compound, space group, system, functional, remark, result, experiment
Bi5Ga4O11, Pmc21, -, r²SCAN+rVV10, -, cell volume per atom 16 A^3/atom, -
PbTi2O5, Pbam, -, DFT-HSE06, -, theoretical minimum direct band gap 3.26 eV, -
Ba16Ga8TaNb7O48, P3m1, -, "r²SCAN with the gap of HSE06, with independent particles", -, optical constant k of the film at 193 nm 1.09; refractive index n of the film at 193 nm 2.29, -
NiInO3, P63/mmc, -, DFT-r2SCAN, -, bulk modulus B 194 GPa, -
Sr4Sn2Se9, Pbam, -, r²SCAN+rVV10, -, volumetric mass density 5.18 g/cm3; energy above the lowest-energy combination of other phases 4 meV per atom; cohesive energy (E_coh) 4.07 eV per atom, "density 5.2 g/cm³ (orthorhombic, 200 K, X-ray density)"
Tl2ZnO2, P3m1, -, DFT-HSE06, -, theoretical bandgap 1.1 eV, -
TiV2N3, R-3m, -, DFT-r2SCAN, the magnetic order is undecided, total magnetic moment per atom 0.0 μB per atom, -
Sc5SiSe4, I4/m, -, DFT-r2SCAN, -, "λ⟨ω²⟩ 174 meV²; ω_log (r2SCAN, with any SOC correction) 19.7 meV", -
Bi4InS7, Cm, -, r²SCAN+rVV10, -, bulk modulus B 42 GPa, -
Lu3As2Se, Immm, -, DFT-r2SCAN, -, total magnetic moment per atom 0.0 μB per atom, -
TiFeRhAl, P4/nmm, -, DFT-r2SCAN, -, bulk modulus B 215 GPa, -
Pb4AsP3, R-3, -, "strained cells' levels (r²SCAN, without spin-orbit coupling)", -, deformation potential E_def of the valence band 1.4 eV, -
ScAlCO, P3m1, "start: r²SCAN, carriers: electrons", "G0W0 from r²SCAN, with spin-orbit coupling where it matters, at 300 K", -, electron DOS effective mass (G0W0) 2.02 m_0, -
LiCu2Bi8Sb, P3m1, pH: 7, "a Pourbaix diagram (r²SCAN+rVV10, with tabulated energies of ions and oxides)", -, Gibbs free energy relative to the stable Pourbaix phases at 1.23 V and pH 7 2.76 eV per atom; proportion of atoms other than O and H forming aqueous or gaseous species at 1.23 V and pH 7 8 %; volume of oxygen-bearing solid decomposition products relative to the original volume at 1.23 V and pH 7 1.2, -
SrZn2O3, Immm, -, a thermal average over PBEsol's bands (fitted to HSE06's), -, valence-band conductivity effective mass based on HSE06 bands 1.127 m_0, -
YZr3S6, C2/m, -, r²SCAN+rVV10, -, shear modulus G 46 GPa; Young modulus 113 GPa, -
ZnGaGeN3, P21, (10-2) surface, DFT-r2SCAN, may be polar, surface formation energy 1.8 J/m^2, -
KMgAlAs2, Cccm, -, DFT-r2SCAN, -, "lattice thermal conductivity along the a axis at room temperature from the Boltzmann transport equation with r2SCAN 0.76 W/(m·K); BTE-calculated b-direction phonon thermal conductivity κph at room temperature in r2SCAN 3.08 W/(m·K); r2SCAN BTE lattice thermal conductivity along c at room temperature 3.88 W/(m·K); cutoff MFP giving half of the total lattice thermal conductivity at room temperature by the BTE with the r2SCAN meta-GGA 6.3 nm; r2SCAN-BTE orientationally averaged lattice thermal conductivity at room temperature in the isotopically pure limit 2.67 W/(m·K); 4-phonon to total scattering rate ratio for heat-carrying modes (phonon BTE, r2SCAN, 300 K) 17.2 %", -
Cs2PbO3, Cmcm, -, HSE06+D3, -, cell volume per atom 22 A^3/atom, -
Nb3W2S10, P-3m1, -, "r²SCAN, from the optical spectrum", -, Drude plasma energy ħω_p 3.27 eV, -
MgNiMnF6, P42nm, temperature: 300, Boltzmann equation in the hybrid HSE06, without scattering by spins, "average lattice thermal conductivity at room temperature from the Boltzmann transport equation (HSE06) 7.99 W/(m·K); min. principal κL (300 K, BTE, HSE06) 7.40 W/(m·K); κL,max/κL,min at room temperature (HSE06, BTE) 1.24", -
LiCoBeSi, F-43m, -, DFT-r2SCAN, -, bulk modulus B 145 GPa, -
NiPtO3, R-3, "temperature: 300, mass of: Pt, mass: 58.7", "Boltzmann equation in r²SCAN+U, with Pt's mass set to 58.7", -, "mean relative phonon linewidth at room temperature (BTE, r2SCAN+U, one element's mass changed) 0.80 %; relative coherence contribution to the lattice thermal conductivity at room temperature (BTE, r2SCAN+U, mass of one element modified) 0.92 %; proportion of heat-carrying phonon scattering caused by 4-phonon interactions at room temperature (Peierls-Boltzmann equation, r2SCAN with a Hubbard U correction, one element assigned a different mass) 4.5 %; κ-weighted median phonon MFP at room temperature with mass substitution on one element (Boltzmann transport, r2SCAN with Hubbard U) 94.2 nm", -
(01-11)-oriented hexagonal Sb2Te surface, -, -, r²SCAN+rVV10, -, surface formation energy 0.5 J/m^2, -
PaU3MoRe, P3m1, -, r²SCAN+rVV10, -, shear modulus G 116 GPa; Young modulus 290 GPa, -
Tb4Sc3Se7, R-3m, -, linear response in r²SCAN, -, λep 1.01, -
BaMgHgSb2, P3m1, -, HSE06+D3, -, formation enthalpy -0.7 eV per atom, -
CaLaAs2, P63/mmc, -, DFT-r2SCAN, -, total magnetic moment per atom 0.0 μB per atom, -
Ba3Bi4O12, Im-3m, -, r²SCAN+rVV10, -, total magnetic moment per atom 0.0 μB per atom, -
HfBeSi, P63/mmc, spin-orbit: if heavy, "the bands' velocities (r²SCAN, with PBEsol's spin-orbit correction)", -, "plasma frequency ωp (r²SCAN, with any spin-orbit correction) 2.02 eV", -
Pb7TiO16, P-1, temperature: 300, "Boltzmann equation in PET-MAD, on a structure that the potential relaxed and DFT didn't", -, "fractional four-phonon scattering rate Γ4/Γ_tot of heat-carrying phonons at room temperature from the Boltzmann transport equation (BTE) using an ML interatomic potential 5.3 %; Λ at κ_cum/κL = 0.5 (MLP-based phonon BTE, 300 K) 44.6 nm; a-axis lattice thermal conductivity at room temperature (BTE, machine-learned potential) 4.34 W/(m·K); lattice thermal conductivity along the b axis at room temperature from the Boltzmann transport equation with a machine-learning potential 3.61 W/(m·K); c-axis lattice thermal conductivity at room temperature from the Boltzmann transport equation with a machine-learned potential 4.54 W/(m·K)", -
Ti2Mo9Tc, P-3m1, -, DFT-r2SCAN, -, formation enthalpy -0.1 eV per atom, -